How well do first-principles methods describe K2SeBr6 (Fm-3m)?

Volume
- experiment: 30.91 Å³/atom (diffraction)
- calculated, GGA-PBEsol: 30.8 Å³/atom
- calculated, PET-OMAD-S (machine-learned potential): 30.78 Å³/atom
- calculated, GGA-PBE: 33.93 Å³/atom
- calculated, PBE+D3: 32.34 Å³/atom
- calculated, r²SCAN+rVV10: 30.86 Å³/atom
- calculated, PET-OMat-S (machine-learned potential): 34.12 Å³/atom
- calculated, MACE-MPA-0+D3(BJ) (machine-learned potential): 32.19 Å³/atom
- calculated, r²SCAN: 32.07 Å³/atom
- calculated, MACE-MPA-0 (machine-learned potential): 34.56 Å³/atom
- calculated, SevenNet-0 (machine-learned potential): 34.05 Å³/atom
- calculated, PET-MAD-S 1.6 (machine-learned potential): 32.12 Å³/atom
- calculated, LDA: 28.56 Å³/atom
- calculated, SevenNet-l3i5 (machine-learned potential): 34 Å³/atom

Lattice constant a
- experiment: 10.38 Å (K2PtCl6 type (J1_1))
- experiment: 10.36 Å (K2PtCl6 type)
- calculated, r²SCAN: 10.49 Å
- calculated, LDA: 10.09 Å
- calculated, GGA-PBEsol: 10.35 Å

C12
- experiment: 13.5 GPa (Brillouin scattering / ultrasonics)
- calculated, r²SCAN+rVV10: 14.6 GPa
- calculated, GGA-PBEsol: 11.69 GPa
- calculated, PET-OMAD-S (machine-learned potential): 11.06 GPa
- calculated, r²SCAN: 11.51 GPa

C11
- experiment: 23.2 GPa (Brillouin scattering / ultrasonics)
- calculated, GGA-PBEsol: 21.87 GPa
- calculated, r²SCAN: 22.4 GPa
- calculated, r²SCAN+rVV10: 27.3 GPa
- calculated, PET-OMAD-S (machine-learned potential): 20.53 GPa

C44
- experiment: 9.3 GPa (Brillouin scattering / ultrasonics)
- calculated, r²SCAN+rVV10: 12.5 GPa
- calculated, PET-OMAD-S (machine-learned potential): 8.83 GPa
- calculated, r²SCAN: 9.82 GPa
- calculated, GGA-PBEsol: 9.35 GPa

Bulk modulus
- experiment: 16.7 GPa (Brillouin scattering / ultrasonics)
- calculated, GGA-PBEsol: 15.08 GPa
- calculated, r²SCAN: 15.14 GPa
- calculated, r²SCAN+rVV10: 18.8 GPa
- calculated, PET-OMAD-S (machine-learned potential): 14.22 GPa